Compound	Symmetry	System	Functional	Result	experimental value
trigonal BaFeBO4	P312, No. 149	-	r2SCAN+U	ρ_calc 4.75 g cm⁻³	-
tetragonal TlNi2S2	I4/mmm, No. 139	-	r2SCAN+rVV10	volume per atom 17.9 Å3/atom	volume 18.36 Å³/atom (diffraction)
triclinic Na2CaFe2O5	P-1, No. 2	-	r2SCAN+U	volume per atom 11.2 Å3/atom	-
monoclinic CsSbO2	C2/c, No. 15	-	HSE06	computed smallest direct gap 3.47 eV	-
Ni3Se4	Fd-3m	-	r2SCAN	volume per atom 17.6 Å3/atom	Ni3Se4 (C2/m): volume 16.79 Å³/atom (diffraction)
KLaNbMoO6	C2/c	-	r2SCAN	volume per atom 13.0 Å3/atom	-
orthorhombic CaBiF7	P21212, No. 18	-	r2SCAN	computed electronic band gap 3.08 eV	-
hexagonal La2ScAl3	P63/mmc, No. 194	-	r2SCAN	ρ_calc 4.57 g cm⁻³; atomization energy per atom 4.24 eV/atom; total DOS at the Fermi energy 0.568 per eV per atom	-
orthorhombic MgPdAl	Pnma, No. 62	-	r2SCAN	total magnetic moment per atom 0.00 μB/atom	-
rhombohedral LiFe3O6	R3, No. 146	-	r2SCAN+U	max. atomic moment 3.84 Bohr magnetons; magnetization 0.36 T; ferromagnetic stabilization energy relative to the lowest competing magnetic order -83.5 meV per magnetic atom	-
hexagonal CsYSe2	P63/mmc, No. 194	-	r2SCAN+rVV10	ρ_calc 4.94 g cm⁻³; formation energy with respect to competing phases -91 meV/atom; atomization energy per atom 4.68 eV/atom	-
monoclinic La2CuZrO6	P21/c, No. 14	-	r2SCAN	max. atomic moment 0.54 Bohr magnetons; magnetization 0.00 T; ferromagnetic stabilization energy relative to the lowest competing magnetic order -109 meV per magnetic atom	-
cubic LiEuF3	Pm-3m, No. 221	-	r2SCAN+rVV10	ρ_calc 6.54 g cm⁻³; formation energy with respect to competing phases 25 meV/atom; atomization energy per atom 5.08 eV/atom	-
rhombohedral Zr2Nb4Al4C9	R-3m, No. 166	no spin	r2SCAN	volume per atom 11.6 Å3/atom	-
tetragonal YRu2Be2	I4/mmm, No. 139	no spin	r2SCAN	ΔEf -0.18 eV/atom	-
Ba2LuVO6	Fm-3m	-	G0W0 with the Bethe-Salpeter equation (from r2SCAN)	computed G0W0+BSE optical gap 2.30 eV; lowest zero-momentum exciton energy EX (G0W0/BSE) 2.36 eV; computed exciton binding energy included in the optical gap 0.60 eV	-